Computed values

We ran r2SCAN+rVV10 on Sc2Ge2Te5 [P-3m1, No. 164] ((11-20)-plane biaxial strain: +1%, cell clamped out of plane) and found that its computed Eg^dir is 0.819 eV.
When gamma-Ge3N4 [Fd-3m] is calculated with DFT-PBE, the computed Eg^dir is 2.179 eV.
When MgZnO2 [P3m1] is calculated with AM05, the computed Eg^dir is 1.772 eV. Measurements on MgZnO2 (alloy, P63mc) find a band gap of 4.5 eV (film).
We ran DFT-PBE on a 2D form of Zr4SSe7 (ε_biax = -1.5% in plane) and found that its computed Eg^dir is 0.378 eV.
We ran HSE06@PBE on GeSi3O8 [Pmmm, No. 47] (pressurized to 15 GPa) and found that its computed Eg^dir is 6.726 eV.
We ran DFT-PBE on HfSnSi2O8 [I-4m2, No. 119] and found that its computed Eg^dir is 2.627 eV.
We ran DFT-PBE on CaPbTi2O6 [P4/mmm] and found that its computed Eg^dir is 2.092 eV.
When Cu2ScGaO4 [Imm2, No. 44] is calculated with DFT-PBEsol, the computed Eg^dir is 1.485 eV.
When KSr2AsI2 [P-6m2, No. 187] is calculated with HSE06@PBE, the computed Eg^dir is 1.694 eV.
We ran HSEsol on zirconium titanate [I-4m2, No. 119] (uniaxially strained by -3% along [001]) and found that its computed Eg^dir is 3.841 eV. As measured, unstrained ZrTiO4 (alloy, Pbcn) has a band gap of 3.65 eV (diffuse reflectance at room temperature).
We ran DFT-r2SCAN on a 2D form of Al2TeSe and found that its computed Eg^dir is 2.505 eV.
We ran HSE06@PBE on SiGe5N8 [I-4, No. 82] (under biaxial strain of -2% in the (001) plane) and found that its computed Eg^dir is 3.702 eV.
We ran GLLB-SC on BaSnBr4 [P4/nmm, No. 129] (in the PbSnBr4 lattice) and found that its computed Eg^dir is 4.324 eV.
We ran r2SCAN+D3(BJ) on AlB7P8 [Pmm2, No. 25] and found that its computed Eg^dir is 0.810 eV.
We ran PBE+D3(BJ) on Sb3AsSe3 [R3m, No. 160] (+2.4% axial strain along [1-100] at fixed cross-section) and found that its computed Eg^dir is 1.220 eV.
We ran revTPSS on BaCa7Zn4S12 [Pm, No. 6] (in the BaSr7Zn4S12 lattice) and found that its computed Eg^dir is 2.458 eV.